hexagonal HfCu₂ [P6/mmm]
functional: r2SCAN meta-GGA
width of hyperbolic range: 0.00 eV
mean interband ε2 from 800 to 2500 nm: 47

cubic LuNi₇O₁₂ [Im3̄]
functional: r²SCAN+U
net moment: 0.35 μB/atom

triclinic W₃TeO₁₂ [P1]
functional: r2SCAN meta-GGA
elastic constant (C11): 142 GPa
elastic constant (C12): 39.4 GPa
elastic constant (C13): -25.6 GPa
elastic constant (C22): 201 GPa
elastic constant (C23): 37.8 GPa
elastic constant (C33): 211 GPa

tetragonal Na₅LuW₄O₁₆ [I4₁/a]
functional: r2SCAN meta-GGA
elastic constant (C16): -7.5 GPa

hexagonal MgAg₂Ga₆ [P6/mmm]
functional: r2SCAN meta-GGA
states at the Fermi level: 0.35 per eV per atom

tetragonal Pb₂ZnF₆ [P4₂/ncm]
functional: r2SCAN meta-GGA
electrons per atom (filled shells, F 2p): 5.7
band centre from the valence band top (filled shells, F 2p): -2.92 eV

orthorhombic Pt₅Zn₂Ge [Pbam]
functional: r2SCAN meta-GGA
bulk modulus: 211 GPa

orthorhombic Y₆Ru₅Zn [Cmmm]
functional: r2SCAN meta-GGA
resistivity times mean free path along worst axis: 18.2 ×10⁻¹⁶ Ω m²

Rb2LiLaCl6 [Fm-3m]
functional: r²SCAN+rVV10
field gradient Vzz (Rb): 0.00 ×10²¹ V/m²
field gradient Vzz (Li): 0.00 ×10²¹ V/m²
field gradient Vzz (La): 0.00 ×10²¹ V/m²
field gradient Vzz (Cl): 1.64 ×10²¹ V/m²
field gradient's asymmetry (Cl): 0.00
quadrupole coupling size (Cl): 3.25 MHz

orthorhombic TlGdMnSe₃ [Cmcm], Mössbauer signal from 155Gd nuclei
functional: r²SCAN+rVV10
isomer shift against a source in SmPd3 (Gd): 0.52 mm/s
quadrupole coupling (Gd): 3.06 mm/s
field gradient Vzz (Gd): 6.95 ×10²¹ V/m²
field gradient's asymmetry (Gd): 0.37

tetragonal Sr₂AgIn₄Ga₃ [P4̄m2]
functional: r2SCAN meta-GGA
reflectance (450 nm): 59 %
reflectance (550 nm): 62 %
reflectance (633 nm): 63 %
reflectance (650 nm): 63 %

triclinic Li₄MnTiW₂O₁₂ [P1]
functional: r²SCAN+U
nearest neighbours (W–O): 1.82 Å
nearest neighbours (Ti–O): 1.84 Å
nearest neighbours (Mn–O): 1.85 Å
nearest neighbours (Li–O): 1.98 Å

hexagonal KSr(CO₃)F (potassium strontium carbonate fluoride) [P6̄m2]
functional: r²SCAN shifted to the HSE06 gap
refractive index at long wavelengths: 1.51
electronic permittivity: 2.29
refractive index at 589 nm: 1.52
birefringence at long wavelengths: 0.096
birefringence at 589 nm: 0.101
Abbe number: 73
measured: size of the birefringence 0.1049 (at 1064 nm, refractive indices measured at five wavelengths)

triclinic FeSbO₂Cl [P1]
functional: r²SCAN+U+rVV10
energy of formation: -1.41 eV/atom

AgGaOS [P21/c]
functional: r²SCAN shifted to the HSE06 gap
refractive index at long wavelengths: 2.30
electronic permittivity: 5.27
refractive index at 589 nm: 2.48
birefringence at long wavelengths: 0.165
birefringence at 589 nm: 0.205
onset of direct absorption at 1 per μm: 2.37 eV

monoclinic YTa₃N₆ [P2₁/m]
functional: r2SCAN meta-GGA
density: 10.5 g/cm³